DFT results

rock-salt HfN [Fm-3m], at 12 GPa
functional: GGA-PBEsol
volume: 10.9 Å³ per atom
experiment: HfN (Fm-3m) at ambient pressure: volume 11.53 Å³/atom (diffraction)